C8H10N14O4 (P-1), +2% biaxial strain in (001), no Poisson relaxation | r2SCAN+D4 | calculated band-gap energy 2.28 eV
Mo1 S2 Se4 Ta2 (P3m1) | DFT-LDA | R(589 nm) 37.71 % | index of refraction at 589 nm 3.903 | extinction coefficient κ (λ = 589 nm) 1.011 | index of refraction at 193 nm 1.758 | extinction coefficient κ (λ = 193 nm) 2.230
Hf2 Nb1 Te6 (P-31m), P-31m ordered phase, 67% dissimilar pairs | HSE06+D3(BJ) | calculated band-gap energy 0.00 eV
AsVO4 (I41/a) | r²SCAN | E_form -1.75 eV/atom
C7H10O5 (P21), at 3 GPa | GLLB-SC (remark: doubtful) | directionally averaged hole effective mass (harmonic mean) 7.415 m₀
L12 AgCu3 (Pm-3m) | DFT-LDA | minimum optical phonon frequency ω_min at the Γ point (imaginary modes negative) 143.1 cm^-1
Al2 Cu1 Ti1 (P4/mmm) | GGA-PBEsol | volume 14.3 A^3/atom
Hf2 O1 Zr2 (P4/mmm) | SevenNet-0 (machine-learned potential) | shear modulus (VRH average) 59.22 GPa | isotropic Young's modulus in the Voigt–Reuss–Hill (VRH) scheme 156.8 GPa | C11 248.1 GPa | C12 106.9 GPa | C13 105.8 GPa | C33 205.2 GPa
K4Cu2PSb (Amm2) | r²SCAN | Debye temperature from elastic constants 196.4 K
B3 C1 Ni8 (P422), +1.2% isotropic strain within the (110) plane | HISS | calculated band-gap energy 0.00 eV
Al1 Cu1 O8 W2 (P-3m1) | MACE-MPA-0 (machine-learned potential) | minimum optical phonon frequency ω_min at the Γ point (imaginary modes negative) -126.5 cm^-1
Fe1 N1 Ti2 (R-3m) | GGA-PBEsol | volume 11.3 A^3/atom
B2 AgSc (Pm-3m) | AM05 | average DOS within approximately ±0.2 eV of the Fermi level 0.874 states/eV per atom | mean magnitude of the group velocity on the Fermi surface 4.279 10⁵ m/s
BaTl2O4 (Cmcm), +1% uniaxial strain along [001] | PET-OMAD-S (machine-learned potential) | volume 15.6 A^3/atom
C1 Cd1 N2 (R-3m), -0.8% isotropic strain within the (0001) plane | GGA-PBEsol | me* 0.70 m₀
Si1 Zr2 (Pnma), +1.2% isotropic strain within the (001) plane | GGA-PBEsol | average DOS within approximately ±0.4 eV of the Fermi level 0.986 states/eV per atom | strain energy per atom 2.844 meV per atom | average in-plane stress (σxx + σyy)/2 (tensile > 0) 2.300 GPa
B2 Fe5 Pd1 (Immm), moments aligned ferromagnetically | GGA-PBEsol | calculated band-gap energy 0.00 eV
Ba3Ag3AuIn2 (Cm), +1% biaxial strain in the (100) plane, other dimensions held | r²SCAN | mean nearest-neighbour distance 3.056 Å | shortest Ag nearest-neighbour distance 2.832 Å | maximum first-shell Ag–neighbour separation r_max 3.630 Å
ordered Na0.5Li0.5RuSe3 (C2) | GGA-PBEsol | average DOS within approximately ±0.2 eV of the Fermi level 0.304 states/eV per atom
UCuGa (P-62m) | HSE (remark: doubtful: it relaxed to a cell whose proportions differ from the given one's by over 8%) | volume 19.0 A^3/atom
Fe2 Mg4 Nb1 Rh8 Zr1 (I4/mmm) | GGA-PBEsol | ρ 8.649 g/cm³ | mean nearest-neighbour distance 2.643 Å | cell length a 6.135 Å | c-axis length 12.41 Å | mean distance between the niobium site and the 8 closest atoms 2.666 Å
rhombohedral KNbO3 (R3m) | B3PW91 | calculated minimum direct band gap 4.675 eV
Cu1 F1 Sr1 Te1 (P4/nmm) | GGA-PBEsol | cell length a 4.202 Å | c-axis length 9.053 Å | ρ 6.186 g/cm³ | mean nearest-neighbour distance 2.563 Å; vs measured: a = 4.247, c = 9.2 Å (diffraction cell quoted from ICSD entry 183708)
Rb2AgHoF6 (P4/mmm) | SevenNet-0 (machine-learned potential) | bulk modulus 34 GPa